Computed values

When rubidium sodium manganese fluoride (RbNa2Mn2F7) in I4/mmm is calculated with r²SCAN, the largest on-site spin moment is 4.580 Bohr magnetons.
We ran PBE+U on CsTiV2O7 in P2/c and found that its largest on-site spin moment is 0.600 Bohr magnetons.
When BaCl2CuF2 in R-3m is calculated with GGA-PBEsol, the largest on-site spin moment is 0.465 Bohr magnetons.
When scandium gold iron oxide (ScAu2FeO4) in C2/m (-1% biaxial strain parallel to (001)) is calculated with PBE0, the largest on-site spin moment is 4.202 Bohr magnetons.
When zirconium manganese nickel germanide (Zr6Mn8Ni8Ge7) in Fm-3m is calculated with GGA-PBE, the largest on-site spin moment is 0.720 Bohr magnetons.
When BiMnS3 in C2/m (+2.25% biaxial strain in the (010) plane) is calculated with DFT-LDA, the largest on-site spin moment is 2.441 Bohr magnetons.
When Zr2FeSe2S2 in Cm (+1% biaxial strain in the (001) plane) is calculated with GGA-PBEsol, the largest on-site spin moment is 2.185 Bohr magnetons.
When titanium iridium bromide (TiIrBr6) in C2/c is calculated with PBE+D3(BJ), the largest on-site spin moment is 0.744 Bohr magnetons and the E − E(C2 ordering) is -22.98 meV/atom.
We ran GGA-PBE on MnSnO3 in R3c and found that its largest on-site spin moment is 4.348 Bohr magnetons.
We ran r²SCAN on sodium magnesium manganese fluoride (Na2MgMnF7) in Imma and found that its largest on-site spin moment is 3.730 Bohr magnetons.
We ran GGA-PBEsol on GeMn2MoO7 in Cm (-3% (001) biaxial strain, out-of-plane dimension fixed) and found that its largest on-site spin moment is 4.231 Bohr magnetons and its average in-plane stress (tensile positive) is -8.861 GPa.
We ran GGA-PBE on intermetallic IrMn in P4/mmm (ε_[110] = -3%, uniaxial) (remark: doubtful) and found that its largest on-site spin moment is 1.139 Bohr magnetons.
We ran WC on cubic double perovskite strontium nickel tungstate and found that its largest on-site spin moment is 1.593 Bohr magnetons. As measured, Sr2NiWO6 (tetragonal B-site ordered double perovskite, I4/m) has an ordered moment of 1.9 μB (for Ni, 1.5 K, neutron powder diffraction).
When spinel cobalt chromite (-2.4% biaxial strain parallel to (001)) is calculated with GGA-PBEsol, the largest on-site spin moment is 2.713 Bohr magnetons, the strain energy per atom is 9.070 meV/atom and the average in-plane stress (tensile positive) is -5.696 GPa.
We ran PBE+U on Ca8Ge2MnO14 in Imm2 and found that its largest on-site spin moment is 2.980 Bohr magnetons.
When sodium copper palladium fluoride (Na4CuPdF8) in P-1 (+1.6% biaxial strain parallel to (100)) is calculated with HSE, the largest on-site spin moment is 0.815 Bohr magnetons.